Simulation summary

With PBEsol, we obtain for NbMn (Cmmm, orthorhombic) a density of electronic states g(E) within roughly 0.2 eV on either side of the Fermi level of 1.107 states/eV per atom, a ⟨vF⟩ of 3.885 10⁵ m/s, a DOS spin polarization near EF of 34.43 % and a largest single-site spin moment (m_max) of 0.724 μB. With WC, we obtain for cubic InP (F-43m, cubic) (uniaxially strained by -2% along [111]) an average electron effective mass of 0.05 m₀. When unstrained InP (F-43m) is measured, the electron mass is 0.077 m_e (at Γ). Calculations on AgCrSSe (R3m, rhombohedral) (at p = 6 GPa) with PBEsol+U yield a theoretical band gap of 0.4 eV. Calculations on Ba2FeWO6 double perovskite (Fm-3m, cubic) with PBE yield a density of electronic states g(E) within roughly 0.2 eV on either side of the Fermi level of 0.220 states/eV per atom, a DOS spin polarization near EF of -100 % and a largest single-site spin moment (m_max) of 3.824 μB. Measurements on Ba2FeWO6 (I4/m) find an ordered moment of 3.49 μB (for Fe, 10 K, neutron powder diffraction). Calculations on cubic NiCr2O4 (under biaxial strain of +1.5% in the (001) plane) with PBEsol yield a V/N of 10 Å^3/atom. Experiment gives unstrained NiCr2O4 (Fd-3m) a volume of 10.24 Å³/atom (302 K, diffraction). With r2SCAN, we obtain for Ca2Au2Pb (P4/mbm) (+1% uniaxial strain along [110]) an average lateral strain of -0.330 %. With r2SCAN, we obtain for a freestanding sheet of GaS an electron affinity χ of 3.7 eV. With PBEsol, we obtain for Li3Fe3TeO8 (R-3m, rhombohedral) (uniaxially strained by +0.8% along [0001]) a largest single-site spin moment (m_max) of 3.743 μB, an elastic strain energy of 0.129 meV per atom and a stress along the uniaxial loading direction (positive for tension) of 0.993 GPa. With GW (G₀W₀@PBE), we obtain for cubic BaTiO3 (Pm-3m) (started as Pm-3m) a theoretical minimum vertical band gap of 3.161 eV. When BaTiO3 (Pm-3m) is measured, the band gap is 3.41 eV (thermal gap from high-temperature equilibrium conductivity (above 600 C), conductivity minimum vs PO2). Calculations on YSc3InN5 (Cm, monoclinic) with PBE yield a theoretical band gap of 0.8 eV. Calculations on hexagonal perovskite RbNiCl3 (-2.25% biaxial strain parallel to (0001), zero out-of-plane strain) with PBE yield a wavenumber of the lowest-lying optical phonon at the Brillouin zone centre (negative if imaginary) of 38.36 cm^-1. Calculations on HfWO5 (Pmn2_1, orthorhombic) with PBE yield a longest W–X distance (X = first-shell neighbor) of 2.168 Å. Calculations on Sr2CrPbO6 (Fm-3m) with r2SCAN yield a V/N of 13 Å^3/atom. With SevenNet-l3i5 (machine-learned potential), we obtain for LiCo2Tl (P6_3/mmc, hexagonal) (remark: without LO-TO splitting) a highest-frequency Γ mode without LO–TO splitting of 324 cm^-1. Calculations on Hf3SnO8 (Amm2, orthorhombic) with HSE06 yield a theoretical minimum vertical band gap of 4.741 eV. With PET-OMat-S (machine-learned potential), we obtain for NbMo3N4 (P-6m2, hexagonal) (under biaxial strain of -0.5% in the (0001) plane) an elastic strain energy of 0.981 meV per atom and an average in-plane stress (tensile positive) of -3.088 GPa. Calculations on NbMnIrNi (Pmm2, orthorhombic) (uniaxially strained by -0.5% along [100]) with PBEsol yield a longest Mn–X distance (X = first-shell neighbor) of 2.742 Å and an average lateral strain of 0.112 %. With PBE+D3, we obtain for Li4I3Cl (Pm-3m, cubic) a theoretical band gap of 4.4 eV. With PBE, we obtain for RbFeTe2 (C2/c, monoclinic) (under biaxial strain of +1.5% in the (100) plane) a magnetic moment of 0.0 μB/atom. With r2SCAN, we obtain for chalcopyrite CuInSe2 (I-42d, tetragonal) (uniaxially strained by +2.4% along [110]) a V/N of 25 Å^3/atom. In the lab, unstrained CuInSe2 (I-42d) shows a volume of 24.24 Å³/atom (diffraction). Calculations on TiTaO4 (P-42_1m, tetragonal) (under biaxial strain of -2.25% in the (001) plane) with HSE06 yield a largest single-site spin moment (m_max) of 0.867 μB. Calculations on RuPtCo4Si6 (I-42m, tetragonal) with PBEsol yield an E_form of -0.4 eV/atom. With PBEsol, we obtain for SrFeNO2 (P4/mmm) (at 7.5 GPa) a density of electronic states g(E) within roughly 0.2 eV on either side of the Fermi level of 0.437 states/eV per atom, a DOS spin polarization near EF of -13.98 % and a largest single-site spin moment (m_max) of 1.775 μB. With LDA (VWN), we obtain for SnPtS4 (P3m1, trigonal) a theoretical minimum vertical band gap of 1.352 eV. With PET-OMat-S (machine-learned potential), we obtain for Mg3Zn2S3Se2 (Cm, monoclinic) a bulk modulus B of 55 GPa. With PBE, we obtain for a freestanding sheet of SnSSe (in the WSSe lattice) a density of electronic states g(E) within roughly 0.2 eV on either side of the Fermi level of 0.634 states/eV per atom. Calculations on GaAlSb2 (P-4m2) with LDA yield an elastic constant C33 of 84.60 GPa, an elastic constant C44 of 39.72 GPa, a Poisson's ratio (Voigt–Reuss–Hill average) of 0.264, a Vickers hardness HV from an empirical formula of 4.739 GPa, a polycrystalline longitudinal sound velocity of 4.431 km s⁻¹ and a transverse elastic wave velocity in the polycrystal of 2.508 km s⁻¹. Experimentally, Al0.5Ga0.5Sb (alloy, F-43m) has a Knoop hardness of 335 kgf/mm² (polycrystal). With PET-MAD-S 1.6 (machine-learned potential), we obtain for In2NSb (P-4m2, tetragonal) a V/N of 24 Å^3/atom. With MACE-MPA-0 (machine-learned potential), we obtain for CaFeOS (Cmcm, orthorhombic) (remark: without LO-TO splitting) a highest-frequency Γ mode without LO–TO splitting of 580 cm^-1. Calculations on Mg2MnFe2O5 (P1, triclinic) with PBE+U yield an E_form of -2.2 eV/atom. Calculations on ZnCdAsCl (P-6m2, hexagonal) with PW91 yield an elastic constant C44 of 18.06 GPa. Calculations on ZnSiO3 (C2/m, monoclinic) (uniaxially strained by +2% along [010]) with rigid-ion Morse (force field) (remark: doubtful: it relaxed to a cell whose proportions differ from the given one's by over 8%) yield a wavenumber of the lowest-lying optical phonon at the Brillouin zone centre (negative if imaginary) of 106.5 cm^-1.